Ru2 Ta3 Ti1 (P4/mmm); MACE-MPA-0 (machine-learned potential); second-order elastic constant C44 75.56 GPa; Poisson's ratio (Voigt–Reuss–Hill average) 0.366
wurtzite CdSe; HSEsol; calculated bandgap energy 1.48 eV; vs expt.: band gap 1.74 eV (α, 298 K)
Ca1 Ge1 Li2 O4 (I-42m); PBEsol; second-order elastic constant C33 84.19 GPa; second-order elastic constant C44 55.05 GPa; Poisson's ratio (Voigt–Reuss–Hill average) 0.274; polycrystalline longitudinal sound velocity 6.430 km/s; transverse acoustic velocity vT in polycrystalline form 3.587 km/s; Debye temperature derived from elastic moduli 538.6 K
B2 RuAl (Pm-3m); r²SCAN; resistivity ρ at 300 K 6.9 μΩ-cm; vs expt.: resistivity 14.3 μΩ cm (polycrystal, 300 K, van der Pauw)
HgZnS2 (R3m); HSE06@PBE; calculated bandgap energy 1.42 eV
Cu1 Pd1 Sn2 (P-3m1); PBEsol; crystal density 8.906 g/cm³; average distance from each atom to its closest neighbor 2.659 angstrom; cell parameter a 4.078 angstrom; unit-cell edge length c 5.275 angstrom; mean bond length between the Cu site and its 8 nearest neighbours 2.670 angstrom
Al (Fm-3m), at a pressure of 9 GPa; r²SCAN; resistivity ρ at 300 K 1.5 μΩ-cm; vs expt.: Al (fcc, Fm-3m) at ambient pressure: resistivity 2.82 μΩ cm (293 K)
B2 RhAl (Pm-3m), at a pressure of 6 GPa; PBEsol; DOS near EF (about ±0.2 eV) 0.248 states/eV per atom; Fermi-surface average of vF 5.935 10⁵ m/s; polarization-averaged intraband plasma energy 4.972 eV; directionally averaged resistivity–mean free path product 16.96 10⁻¹⁶ Ω m²
Ba1 Zn1 (Pm-3m); r²SCAN; resistivity ρ at 300 K 27.4 μΩ-cm
Lu (P63/mmc); PBEsol; resistivity ρ at 300 K 38.6 μΩ-cm; vs expt.: resistivity 58.2 μΩ cm (hexagonal, 290 to 300 K)
3C-SiC, at a pressure of 5 GPa; PBE; atomic volume 10.2 Å3/atom; vs expt.: SiC (F-43m) at ambient pressure: volume 10.35 Å³/atom (diffraction)
N3 Sn1 (R-3m); PBEsol; atomic volume 10.9 Å3/atom